Calculations on skutterudite Ru4EuSb12 with DFT-HSE06 yield a lattice parameter along the a axis of 9.284 Å. In the lab, Ru4EuSb12 (Im-3) shows a = 9.282 Å (filled skutterudite). With HSE06+D3, we obtain for inverse spinel TiFe2O4 (#74) (remark: D3 may have made this false) a lattice parameter along the a axis of 5.801 Å, a b of 5.909 Å and a length of lattice vector c of 8.827 Å. With vdW-DF3-opt2, we obtain for B19 PtTi a lattice parameter along the a axis of 4.601 Å, a b of 2.755 Å and a length of lattice vector c of 4.843 Å. In the lab, it shows a = 4.59 Å (powder, X-ray diffraction, on the paper's own axes). With PBE+U, we obtain for rock-salt MnO a lattice parameter along the a axis of 4.510 Å. In experiments on MnO (Fm-3m), a = 4.445 Å (manganosite). Calculations on B20 ReSi with r2SCAN0 yield a lattice parameter along the a axis of 4.736 Å. Experimentally, it has a = 4.775 Å (powder). With RPBE, we obtain for type-II clathrate Na3Si17 a lattice parameter along the a axis of 14.874 Å. In experiments on it, a = 14.717 Å (single crystal, X-ray diffraction from). With vdW-DF-cx, we obtain for Nb2Tl4S11 (#2) a lattice parameter along the a axis of 7.678 Å, a b of 8.790 Å, a length of lattice vector c of 13.142 Å, an α of 73.06 °, a lattice parameter β of 88.65 ° and a γ of 85.94 °. Calculations on α-USi2 with DFT-r2SCAN yield a lattice parameter along the a axis of 3.949 Å and a length of lattice vector c of 14.396 Å. Measurements on it find a = 3.922, c = 14.154 Å (diffraction).